[HSE06] zinc blende GaAs in F-43m, +6.75% shear strain between [001] and [110]: theoretical E_gap = 0.93 eV; vs measured: unstrained GaAs (zincblende, F-43m): band gap 1.43 eV
[PET-MAD-S 1.6+D3(BJ) (machine-learned potential)] Al2PAs in P-4m2, -1% biaxial strain in the (110) plane: energy difference ΔE with respect to the unstrained lattice = 1.533 meV per atom, average in-plane stress (tensile positive) = -1.180 GPa
[r2SCAN] VNbC2 in I41/amd, on the lattice of TaNbC2: average distance from each atom to its closest neighbor = 2.210 Å, average nearest-neighbor distance at the 6-coordinate V site = 2.225 Å
[r2SCAN] delafossite PdCoO2, -0.8% biaxial strain in the (10-10) plane: cell parameter a = 2.834 Å, lattice constant c = 17.61 Å, ρ_calc = 8.084 g/cm³, average distance from each atom to its closest neighbor = 1.910 Å, min. O–1NN distance = 1.885 Å, d_max from O to its first coordination shell = 1.985 Å; vs measured: unstrained PdCoO2 (delafossite 3R, R-3m): a = 2.831, c = 17.746 Å (hexagonal setting, powder X-ray diffraction)
[r2SCAN] LiCuSc2Se4 in I-42m, +5.4% shear strain between [100] and [001]: static dielectric constant κ = 9.0
[rVV10] BiSe2S3F in P1: lowest optical-branch frequency at the BZ center (negative for an imaginary mode) = 31.81 cm-1
[EAM (force field)] PtAg2Cu3 in P2/m: lowest optical-branch frequency at the BZ center (negative for an imaginary mode) = 57.06 cm-1
[r2SCAN] TiCr3N4 in Pm-3m (remark: not the ground state; doubtful): highest zone-center phonon frequency of the computed cell = 529.3 cm-1, maximum spin magnetic moment on a single atom = 2.415 μ_B
[r2SCAN] Cd4HgS4Se in R3m: average volume per atom = 26.2 Å^3/atom
[r²SCAN+SOC] Pt2Pd3Cu in P4/mmm: density of states within about 0.4 eV of the Fermi energy = 1.201 states/eV per atom
[r2SCAN] β-BeO, +1% uniaxial strain along [001], other dimensions held: average distance from each atom to its closest neighbor = 1.623 Å, min. Be–1NN distance = 1.623 Å, d_max from Be to its first coordination shell = 1.677 Å
[vdW-DF2] WSi2C3 in Imm2, +1.5% uniaxial strain along [001]: density of states within about 0.2 eV of the Fermi energy = 0.465 states/eV per atom, energy difference ΔE with respect to the unstrained lattice = 1.774 meV per atom, uniaxial stress σ (positive in tension) = 3.522 GPa
[HISS] Sc3LiAl2 in P4/mmm: average volume per atom = 19.9 Å^3/atom
[PBEsol] LaAlB2O6 in R-3: stiffness matrix element C13 = 108.1 GPa, stiffness matrix element C33 = 174.4 GPa, stiffness matrix element C44 = 45.21 GPa, Poisson's ratio (Voigt–Reuss–Hill average) = 0.338, longitudinal sound velocity vl (polycrystalline) = 7.268 km/s, transverse wave speed cT in a polycrystalline solid = 3.598 km/s
[PET-MAD-S 1.6+D3(BJ) (machine-learned potential)] Zn3SSe2 in I-4m2, +2.4% biaxial strain in the (001) plane: energy difference ΔE with respect to the unstrained lattice = 6.149 meV per atom, average in-plane stress (tensile positive) = 1.892 GPa
[HISS] TaRuPtCu in Pmmm: average volume per atom = 14.2 Å^3/atom